* Sb3S4Cl [C2/m]: r²SCAN+rVV10 volume 23.2 A^3/atom
* Li2HPO4 [Pmn21]: PBEsol volume 9.9 A^3/atom
* MgZnGe [F-43m]: r2SCAN volume 18.5 A^3/atom
* Rh2CuH2 [I4/mmm]: r2SCAN volume 8.8 A^3/atom
* rock-salt SnS [Fm-3m]: vdW-DF-cx volume 23.9 A^3/atom; vs experiment: volume 24.39 Å³/atom (diffraction)
* Hg3W7P2S12 [P-6]: HSE06 volume 33.9 A^3/atom
* BaAl2TeI6 [P-1]: r²SCAN+rVV10 volume 40.9 A^3/atom
* TiO(SO4) [Cc]: r²SCAN+rVV10 volume 11.7 A^3/atom; vs experiment: TiO(SO4) (Pnma): volume 12.95 Å³/atom (298 K, diffraction)